[DFT (r2SCAN)] 8H-SiC, initialized in form 1 of P63mc (remark: doubtful: it includes the strain energy of another functional's geometry): energy relative to the zinc blende structure = -0.10 meV/atom
[DFT (PBEsol)] half-Heusler YNiSb, uniaxial [001] strain of -1.5%: volume = 20.4 Å³/atom; vs measured: unstrained YNiSb (F-43m): volume 20.96 Å³/atom (diffraction)
[DFT (PBEsol)] AlB3N4 [P-43m], +2.25% shear strain between [110] and [001]: bulk modulus = 315 GPa
[DFT (PBEsol)] tetragonal SrC2 [I4/mmm]: volume = 18.4 Å³/atom; vs measured: volume 19.09 Å³/atom (diffraction)
[GFN1-xTB (tight binding)] α-Ti, -3.6% (0001) biaxial strain: lowest optical phonon at the zone centre (negative if imaginary) = 145.7 cm⁻¹
[DFT (PBEsol)] Li3Al2 [#166], keeping the Li3In2 lattice: density of states within about 0.2 eV of the Fermi level = 0.221 states/eV per atom
[DFT (PBEsol)] zinc-blende ZnS [#216]: mean lattice thermal conductivity at 300 K = 42.62 W/(m K), mean lattice thermal conductivity at 300 K with a single isotope of each element = 49.48 W/(m K); vs measured: thermal conductivity 27 W/(m K) (300 K)
[AM05] TaNbMo [#156]: volume = 16.7 Å³/atom
[DFT (LDA)] GaBPSb [#156]: mean electron effective mass = 0.36 m_e
[PET-OMAD-S+D3(BJ) (machine-learned potential)] β-AgI: volume = 32.3 Å³/atom; vs measured: volume 34.03 Å³/atom (diffraction)
[PBEsol+SOC] hexagonal PdTe: density of states within about 0.2 eV of the Fermi level = 0.503 states/eV per atom, mean Fermi velocity = 5.467 10⁵ m/s
[DFT (PBEsol)] zinc-blende BP [#216], +3% (001) biaxial strain (remark: without LO-TO splitting): highest zone-center phonon frequency = 777 cm-1; vs measured: unstrained BP (zinc blende, F-43m): highest zone-centre phonon 794 cm⁻¹ (300 K, Raman scattering)
[DFT (PBEsol)] alpha-MoB2, external pressure of 15 GPa: change in volume = -4.210 %
[MEAM (force field)] w-AlN, external pressure of 6 GPa: volume = 10.2 Å³/atom; vs measured: AlN (P63mc) at ambient pressure: volume 10.43 Å³/atom (diffraction)
[rSCAN] C11b HfPd2 (remark: doubtful: it includes the strain energy of another functional's geometry): formation energy = -0.84 eV/atom
[PW91] AlBNP [#156]: computed band gap = 1.37 eV